## rhombohedral Ag1 Cs3 K2 Sb2 (R-3m), -3.6% biaxial strain in the (10-10) plane
DFT (r2SCAN) results
remark: doubtful
hole mass (harmonic mean over directions): 1.169 m_e

## wurtzite boron phosphide (P6₃mc), +2.25% shear strain between [1-100] and [11-20]
PBE0-1/3 results
calculated smallest direct gap: 4.630 eV
energy relative to the unstrained cell: 3.496 meV/atom
shear stress: 4.348 GPa
lab value: BP (F-43m): smallest direct gap 4.25 eV (film, photo- and electroreflectance)

## monoclinic Ag3 Ta5 (C2/m), +0.8% biaxial strain in the (010) plane
DFT (r2SCAN) results
lattice constant a: 10.24 Å
lattice constant b: 4.670 Å
lattice constant c: 6.502 Å
density: 14.23 g/cm³
mean distance to the nearest neighbour: 2.709 Å
shortest distance from Ta to its first shell of neighbours: 2.656 Å

## cubic ordered ZrRhSb₀.₂₅As₀.₇₅ (P-43m), -2.25% uniaxial strain along [001]
DFT (PBEsol) results
remark: doubtful
mean electron mass: 0.32 m_e

## cubic Ag3 Pt1 (Pm-3m)
DFT (LDA) results
energy of formation: 0.01 eV/atom

## monoclinic Ir1 Ni8 Ta2 (C2/m), +1.5% biaxial strain in the (001) plane, other dimensions held
DFT (PBEsol) results
density of states within about 0.4 eV of the Fermi level: 1.061 states/eV per atom
energy relative to the unstrained cell: 9.307 meV/atom
mean in-plane stress, positive in tension: 7.947 GPa

## CaLa3Se4 (Cmmm)
DFT (r2SCAN) results
density of states within about 0.2 eV of the Fermi level: 0.497 states/eV per atom
shear modulus (Hill average): 35.90 GPa
Young's modulus (Hill average): 91.35 GPa
Poisson's ratio (Hill average): 0.272
longitudinal speed of sound in a polycrystal: 4.468 km/s
transverse speed of sound in a polycrystal: 2.500 km/s

## orthorhombic Co1 Y2 Zn2 (Immm), at 15 GPa
DFT (PBEsol) results
volume: 16.5 Å³/atom

## tetragonal Cu5 Ir3 Ti8 (P4mm)
SevenNet-0 (machine-learned potential) results
lowest optical phonon at the zone centre (negative if imaginary): -37.39 cm⁻¹

## tetragonal At6 Cs2 Te1 (I4/m), on the lattice of Rb2TeAt6
DFT (r2SCAN) results
calculated band gap: 0.98 eV

## Ti2Ir4Ni2B (I4/mmm)
BEEF-vdW results
density of states within about 0.2 eV of the Fermi level: 0.665 states/eV per atom

## MgTiRh4Zn2 (P4/mmm)
DFT (PBEsol) results
remark: without LO-TO splitting
top optical phonon: 329 cm-1

## LaGaH6 (R-3m)
MACE-MPA-0 (machine-learned potential) results
elastic constant C11: 129.6 GPa
elastic constant C12: 43.26 GPa
elastic constant C13: 36.58 GPa
elastic constant C33: 84.28 GPa
elastic constant C44: 6.03 GPa

## tetragonal ordered MgSn₀.₅Si₀.₅N₂ (I-42m), at 3 GPa
TPSS results
mean electron mass: 0.23 m_e

## Rb2BaIrO4 (P-4m2)
DFT (PBEsol) results
largest spin moment on one atom: 1.554 μB

## cubic Al1 Ir2 Zn1 (Pm-3m)
rVV10 results
remark: doubtful: it includes the strain energy of another functional's geometry
energy of formation: -0.56 eV/atom